a Pourbaix diagram (r2SCAN+rVV10, with tabulated energies of ions and oxides) gives HfZrSeS5 (Pm) (pH: 7) a Gibbs free energy relative to the stable Pourbaix phases at 1.23 V and pH 7 of 5.82 eV/atom, an atomic fraction lost to dissolution or gas evolution at pH 7 and 1.23 V (excluding O and H) of 75 % and a Pilling–Bedworth ratio for the O-containing solids formed at pH 7 and 1.23 V of 0.4.

a Pourbaix diagram (r2SCAN, with tabulated energies of ions and oxides) predicts that Au₄Sr₅ (P2₁/c) (pH: 7) has a Gibbs free energy relative to the stable Pourbaix phases at 1.23 V and pH 7 of 3.60 eV/atom, an atomic fraction lost to dissolution or gas evolution at pH 7 and 1.23 V (excluding O and H) of 56 % and a Pilling–Bedworth ratio for the O-containing solids formed at pH 7 and 1.23 V of 0.0.

a Pourbaix diagram (r2SCAN, with tabulated energies of ions and oxides) predicts that marcasite-type NiSb₂ (pH: 7) has a Gibbs free energy relative to the stable Pourbaix phases at 1.23 V and pH 7 of 3.88 eV/atom, an atomic fraction lost to dissolution or gas evolution at pH 7 and 1.23 V (excluding O and H) of 0.0 % and a Pilling–Bedworth ratio for the O-containing solids formed at pH 7 and 1.23 V of 1.6.

a Pourbaix diagram (r2SCAN, with tabulated energies of ions and oxides) predicts that Sn₄Sr (Cmcm) (pH: 7) has a Gibbs free energy relative to the stable Pourbaix phases at 1.23 V and pH 7 of 5.55 eV/atom, an atomic fraction lost to dissolution or gas evolution at pH 7 and 1.23 V (excluding O and H) of 20 % and a Pilling–Bedworth ratio for the O-containing solids formed at pH 7 and 1.23 V of 1.0.

a Pourbaix diagram (r2SCAN, with tabulated energies of ions and oxides) gives PtPdBa₆ (P312) (pH: 7) a Gibbs free energy relative to the stable Pourbaix phases at 1.23 V and pH 7 of 5.61 eV/atom, an atomic fraction lost to dissolution or gas evolution at pH 7 and 1.23 V (excluding O and H) of 75 % and a Pilling–Bedworth ratio for the O-containing solids formed at pH 7 and 1.23 V of 0.1.

a Pourbaix diagram (r2SCAN, with tabulated energies of ions and oxides) gives Mg2In (I41/amd) (pH: 7) a Gibbs free energy relative to the stable Pourbaix phases at 1.23 V and pH 7 of 5.81 eV/atom, an atomic fraction lost to dissolution or gas evolution at pH 7 and 1.23 V (excluding O and H) of 67 % and a Pilling–Bedworth ratio for the O-containing solids formed at pH 7 and 1.23 V of 0.9.

a Pourbaix diagram (r2SCAN, with tabulated energies of ions and oxides) gives CaCu2Ge2 (I4/mmm) (pH: 7) a Gibbs free energy relative to the stable Pourbaix phases at 1.23 V and pH 7 of 3.85 eV/atom, an atomic fraction lost to dissolution or gas evolution at pH 7 and 1.23 V (excluding O and H) of 60 % and a Pilling–Bedworth ratio for the O-containing solids formed at pH 7 and 1.23 V of 0.5.

a Pourbaix diagram (r2SCAN, with tabulated energies of ions and oxides) gives NiLuP (P6̄m2) (pH: 7) a Gibbs free energy relative to the stable Pourbaix phases at 1.23 V and pH 7 of 5.80 eV/atom, an atomic fraction lost to dissolution or gas evolution at pH 7 and 1.23 V (excluding O and H) of 33 % and a Pilling–Bedworth ratio for the O-containing solids formed at pH 7 and 1.23 V of 1.4.

a Pourbaix diagram (r2SCAN, with tabulated energies of ions and oxides) gives PdCaP (P6̄m2) (pH: 7) a Gibbs free energy relative to the stable Pourbaix phases at 1.23 V and pH 7 of 4.68 eV/atom, an atomic fraction lost to dissolution or gas evolution at pH 7 and 1.23 V (excluding O and H) of 67 % and a Pilling–Bedworth ratio for the O-containing solids formed at pH 7 and 1.23 V of 0.4.

a Pourbaix diagram (r2SCAN+rVV10, with tabulated energies of ions and oxides) gives Zr2CdTe (Fm-3m) (pH: 7) a Gibbs free energy relative to the stable Pourbaix phases at 1.23 V and pH 7 of 6.77 eV/atom, an atomic fraction lost to dissolution or gas evolution at pH 7 and 1.23 V (excluding O and H) of 17 % and a Pilling–Bedworth ratio for the O-containing solids formed at pH 7 and 1.23 V of 1.3.

a Pourbaix diagram (r2SCAN, with tabulated energies of ions and oxides) gives Sc₄N₃S (R3̄m) (pH: 7) a Gibbs free energy relative to the stable Pourbaix phases at 1.23 V and pH 7 of 3.80 eV/atom, an atomic fraction lost to dissolution or gas evolution at pH 7 and 1.23 V (excluding O and H) of 50 % and a Pilling–Bedworth ratio for the O-containing solids formed at pH 7 and 1.23 V of 1.2.

a Pourbaix diagram (r2SCAN, with tabulated energies of ions and oxides) predicts that VBe₂O₃F₃ (C2) (pH: 7) has a Gibbs free energy relative to the stable Pourbaix phases at 1.23 V and pH 7 of 0.18 eV/atom, an atomic fraction lost to dissolution or gas evolution at pH 7 and 1.23 V (excluding O and H) of 50 % and a Pilling–Bedworth ratio for the O-containing solids formed at pH 7 and 1.23 V of 1.3.

a Pourbaix diagram (r2SCAN, with tabulated energies of ions and oxides) gives cubic Laves phase Pd₂Sr (pH: 7) a Gibbs free energy relative to the stable Pourbaix phases at 1.23 V and pH 7 of 2.57 eV/atom, an atomic fraction lost to dissolution or gas evolution at pH 7 and 1.23 V (excluding O and H) of 33 % and a Pilling–Bedworth ratio for the O-containing solids formed at pH 7 and 1.23 V of 0.8.